DFT results

According to HSE, rhombohedral In2SCl3 (#166) has a computed E_g (direct) of 2.09 eV. According to HSE, hexagonal CuEr3SiS7 (#173) (remark: 4f levels left out) has a computed E_g (direct) of 3.10 eV. According to PBE0, triclinic ZnMg2TeO6 (#1) has a computed E_g (direct) of 5.32 eV and a density of 5.06 g/cm3. According to HSE06+D3, Al2SnSb2 (Pnma) has a computed E_g (direct) of 1.25 eV, a density of 4.72 g/cm3 and an energy relative to the most stable decomposition products of 39 meV atom⁻¹. According to HSE, RbBOF2 (Cmc21) has a computed E_g (direct) of 7.38 eV. According to HSE, CsBiOSe (P4/nmm) has a computed E_g (direct) of 1.37 eV and a density of 5.65 g/cm3. At the HSE level, monoclinic SnBaS2 (#9) shows a computed E_g (direct) of 2.32 eV and a computed band gap with SOC of 2.21 eV. Measurements on SnBaS2 (monoclinic, P21/c) find a band gap of 2.4 eV. At the HSE level, cubic AcLaF6 (#200) shows a computed E_g (direct) of 8.14 eV. According to HSE, monoclinic mercury tungstate (#15) has a computed E_g (direct) of 4.08 eV. At the HSE level, trigonal Rb2KH6B (#156) shows a computed E_g (direct) of 4.61 eV. According to HSE06+D3, WI4Br2 (C2/m) has a computed E_g (direct) of 0.37 eV and a density of 6.29 g/cm3. At the GGA-PBEsol level, Sc2Se3 (R-3) shows a computed E_g (direct) of 0.98 eV. Experiment gives Sc2Se3 (Fddd) a band gap of 2.13 eV. At the HSE level, tetragonal HfRb2Br6 (#87) shows a computed E_g (direct) of 4.28 eV. According to HSE, monoclinic HgBiAgS3 (#9) has a computed E_g (direct) of 2.17 eV. At the HSE level, Al(SeH)Se (Pm) shows a computed E_g (direct) of 4.04 eV. At the HSE level, monoclinic NbTlO4 (#13) shows a computed E_g (direct) of 3.79 eV, a density of 7.87 g/cm3 and an energy relative to the most stable decomposition products of -24 meV atom⁻¹. At the HSE level, monoclinic InBO2 (#4) shows a computed E_g (direct) of 2.92 eV. At the r2SCAN+rVV10 level, YAl2AsSe6 (Pc) shows a computed E_g (direct) of 1.99 eV. According to HSE, tetragonal calcium thiocyanate (#137) has a computed E_g (direct) of 5.06 eV. According to HSE, Mn2TiS6 (P-3m1) has a computed E_g (direct) of 0.98 eV. According to HSE, MgInS2Br (R-3m) has a computed E_g (direct) of 3.06 eV. According to HSE, orthorhombic Zn2TeO3Cl2 (#56) has a computed E_g (direct) of 5.11 eV. At the HSE level, tetragonal PdK4H4Te (#123) shows a computed E_g (direct) of 2.46 eV. According to HSE, orthorhombic niobium oxide dichloride (#70) has a computed E_g (direct) of 1.86 eV. According to r²SCAN, orthorhombic CaGeN2 (#33) has a computed E_g (direct) of 3.51 eV. According to HSE, α-zinc chloride has a computed E_g (direct) of 5.59 eV. At the HSE06+D3 level, rhombohedral thallium antimony telluride (#166) shows a computed E_g (direct) of 0.19 eV, a density of 7.65 g/cm3 and an energy relative to the most stable decomposition products of -18 meV atom⁻¹. When it is measured, the density is 7.34 g/cm³ (X-ray density). At the HSE level, tetragonal tantalum dioxyfluoride (#115) shows a computed E_g (direct) of 4.84 eV and a density of 6.51 g/cm3. As measured, TaO2F (Pm-3m) has an optical gap of 4.1 eV (powder, diffuse reflectance). At the HSE level, rhombohedral LuHI2 (#160) shows a computed E_g (direct) of 4.06 eV. At the HSE06+D3 level, CsSn2Br5 (I4/mcm) shows a computed E_g (direct) of 3.28 eV, a density of 4.89 g/cm3 and an energy relative to the most stable decomposition products of -21 meV atom⁻¹. In the lab, it shows an optical gap of 3.3 eV (powder, diffuse reflectance). At the r²SCAN level, Na2BeF4 (Fddd) shows a computed E_g (direct) of 7.70 eV. At the HSE level, Pb3SnTe4 (R-3m) shows a computed E_g (direct) of 0.89 eV.